Simulation summary

crystal & space group & case & experiment & theory & calculated energy band gap [eV] \\
\hline
Sn2S3Te & P-3m1 & +1% biaxial strain in the (0001) plane & - & LDA & 0.40 \\
NiAu$_2$CuSn$_2$ & No. 71 & - & - & HSE06 & 0.00 \\
Mg$_3$Cu$_2$In & No. 123 & - & - & SCAN & 0.00 \\
VNb & No. 227 & with the lattice vectors of TaNb & - & HSE06 & 0.00 \\
wurtzite MgTe & - & - & band gap = 3.49 eV (β, wurtzite, direct) & HSE06 & 3.31 \\
HfTiSe4 & P2/m & +1% biaxial strain in the (100) plane & - & HSE06+D3(BJ) & 0.23 \\
GaAl$_2$P$_2$Sb & No. 119 & at 1 GPa & - & HSE06 & 1.60 \\
La$_4$Si$_3$GeO$_{14}$ & No. 6 & with the lattice vectors of Y$_4$Si$_3$GeO$_{14}$ & - & r²SCAN+rVV10 & 5.05 \\
GaAlN2 & R3m & - & - & DD-r²SCANH & 4.62 \\
SnSi$_3$ & No. 31 & - & - & HSE06 & 0.70 \\
NaGdSe$_2$ & No. 166 & - & - & HSE06 & 2.39 \\
TaRhSn & No. 216 & - & - & GW (G₀W₀@r²SCAN) & 1.36 \\
Sr$_4$In$_6$O$_{12}$Te & No. 217 & - & - & MGGAC & 1.87 \\
CoRh$_2$Au & No. 119 & - & - & PBEsol+SOC & 0.00 \\
NbOIBr & No. 1 & - & - & HSE06+D3(BJ) & 1.78 \\
Ga$_2$Te$_2$Se & No. 8 & - & Ga2Te2Se (defect zincblende, vacancies without long-range order, F-43m): band gap = 1.27 eV (optical transmission and reflectance) & HSE06+D3(BJ) & 0.79 \\
Be$_2$Ti & No. 191 & - & Be2Ti (Fd-3m): band gap = 0 eV (a metal, no gap) & PBEsol & 0.00 \\
ZrNb$_2$TaS$_8$ & No. 156 & - & - & PBEsol+DMFT & 0.00 \\
LaCuTe$_2$ & No. 113 & - & - & SCAN0 & 2.42 \\
TaSn & No. 139 & with the lattice vectors of VSn & - & HSE06 & 0.00 \\
MgO & No. 156 & under +2.4% shear between [1$\bar{1}$00] and [11$\bar{2}$0] & unstrained MgO (phase not stated): band gap = 7.8 eV (bulk value, approximate) & revPBE0 & 6.03 \\
Sc$_2$ZrZn$_3$ & No. 123 & - & - & HSEsol & 0.00 \\
HfCu$_3$S$_4$ & No. 215 & with the lattice vectors of HfAg$_3$S$_4$ & - & HSE06 & 0.00 \\
GaAl4N5 & Imm2 & - & - & M06-SX & 4.68 \\
MnPt$_4$ & No. 87 & - & - & PBEsol+SOC & 0.00 \\
Na2LiTlI4 & Cmmm & - & - & RS-DDH & 4.24 \\
ZrTiSnS$_6$ & No. 156 & with the lattice vectors of ZrTiSnSe$_6$ & - & r²SCAN+rVV10 & 0.70 \\
BaMgTiSe4 & P4/nbm & - & - & r2SCAN & 2.19 \\
kyawthuite (SbBiO$_4$) & - & - & - & HSE06 & 3.78 \\
Y$_5$InN$_6$ & No. 10 & +2.4% biaxial strain in (010), no Poisson relaxation & - & HSE06 & 1.61 \\
LiBaScAs$_2$ & No. 119 & - & - & r²SCAN0 & 2.06 \\
Ta$_2$NbMo$_3$ & No. 166 & - & - & HSEsol+SOC & 0.00 \\